Calculated properties

ordered Cd0.25Zn0.75Se [P-43m]
functional: PBEsol
V/N: 23.8 A^3/atom

ordered Sc0.5In0.5N [R-3m], under biaxial strain of -1.2% in the (0001) plane
functional: PET-OMAD-S (machine-learned potential)
V/N: 11.6 A^3/atom

InPGe [P63/mmc]
functional: PBE+D3
V/N: 22.4 A^3/atom

K2PdC2 [P-3m1], +2.4% strain applied along the [0001] axis
functional: vdW-DF-cx
V/N: 24.2 A^3/atom

T-lanthanum copper oxide [I4/mmm]
functional: PBEsol
V/N: 13.2 A^3/atom
experiment: La2CuO4 (Cmce): volume 13.58 Å³/atom (diffraction)

MnCoPt3Pd3 [P-4m2]
functional: PBE
V/N: 14.8 A^3/atom

IrCo5 [Amm2]
functional: SevenNet-0 (machine-learned potential)
V/N: 11.4 A^3/atom

Cu6SnSi [Pmm2], +1.2% uniaxial strain along [010]
functional: AM05
V/N: 12.8 A^3/atom